## galena (PbS) (space group Fm-3m), on the r2SCAN+rVV10 structure
G₀W₀@r²SCAN results
calculated least direct gap: 0.92 eV
experiment: smallest direct gap = 0.41 eV (rocksalt, 300 K)

## CdCsGdSe3 (space group Cmcm)
vdW-DF2 results
calculated least direct gap: 1.10 eV
experiment: band gap = 2.6 eV (single crystal, (010) face)

## zincblende gallium phosphide (space group F-43m), on the r2SCAN structure
G₀W₀@r²SCAN results
calculated least direct gap: 2.91 eV
experiment: smallest direct gap = 2.78 eV (zincblende, 300 K, at zone centre)

## Ba6BiB3S12 (space group P21/c), on the r2SCAN+rVV10 structure
G₀W₀@r²SCAN results
calculated least direct gap: 4.01 eV

## iridium disulfide (space group Pnma)
optB86b-vdW results
calculated least direct gap: 0.60 eV
experiment: optical gap = 0.9 eV (298 K)

## Ba5In4Te4S7 (space group Imm2)
revPBE+D3 results
calculated least direct gap: 1.32 eV
experiment: band gap = 2.13 eV (optical absorption edge)

## RbSb (space group P2_12_12_1), on the r2SCAN+rVV10 structure
G₀W₀@r²SCAN results
calculated least direct gap: 1.54 eV
experiment: band gap = 0.88 eV

## BaIn2O4 (space group P21/c), on the r2SCAN structure
an optimally tuned hybrid with spin-orbit coupling results
calculated least direct gap: 3.28 eV
experiment: band gap = 2.8 eV (monoclinic, powder, diffuse reflectance)

## rock-salt MnO (space group Fm-3m), on the r2SCAN+U structure
CAM-B3LYP results
calculated least direct gap: 6.92 eV

## Cd3Cs2Te4 (space group Ibam), on the r2SCAN+rVV10 structure
r²SCANh results
calculated least direct gap: 2.70 eV
experiment: band gap = 2.45 eV (single crystal, direct, undoped)

## OS6Sn2Sr2Zn (space group P-42_1m), on the r2SCAN structure
G₀W₀@PBE results
calculated least direct gap: 3.51 eV
experiment: band gap = 3.52 eV (tetragonal)

## manganese aluminate spinel
BLYP results
calculated least direct gap: 2.37 eV